Computed values

Q: What does PET-OMat-S (machine-learned potential) give for tetragonal LaRhGa4Ge2 (space group P4/mmm)?
A: The average volume per atom is 19.6 Å³/atom.

Q: What does rVV10 give for monoclinic InGaSe3 (space group C2/m)?
A: The average volume per atom is 27.4 Å³/atom.

Q: What does r²SCAN give for orthorhombic Zr3SeS (space group Cmcm)?
A: The average volume per atom is 21.0 Å³/atom.

Task: estimate the r²SCAN+SOC result for tetragonal HfTi4N4 (space group I4/m).
Answer: average volume per atom 10.9 Å³/atom

Task: estimate the MACE-MPA-0 (machine-learned potential) result for La2Ni4P3 (space group I-4m2).
Answer: average volume per atom 16.5 Å³/atom

Q: What does BLYP give for orthorhombic Pb5STe2Se2 (space group Imm2)?
A: The average volume per atom is 35.2 Å³/atom.

Q: What does r²SCAN give for PdAu3Cu2In3 (space group P-62m)?
A: The average volume per atom is 17.3 Å³/atom.

Q: What does PET-MAD-S 1.6 (machine-learned potential) give for monoclinic Mg6InGa5 (space group C2/m)?
A: The average volume per atom is 19.2 Å³/atom.

Q: What does r²SCAN+rVV10 give for orthorhombic SrCo2Ga5 (space group Immm)?
A: The average volume per atom is 17.0 Å³/atom.

Task: estimate the r²SCAN result for orthorhombic Sc3PdO (space group Cmcm).
Answer: average volume per atom 16.5 Å³/atom

Task: estimate the PBEsol result for monoclinic AuPO4 (space group C2/c).
Answer: average volume per atom 14.4 Å³/atom

Task: estimate the rVV10 result for In2Te3 (space group P1).
Answer: average volume per atom 34.5 Å³/atom
Experimentally, In2Te3 (F-43m) has a volume of 35.18 Å³/atom (diffraction).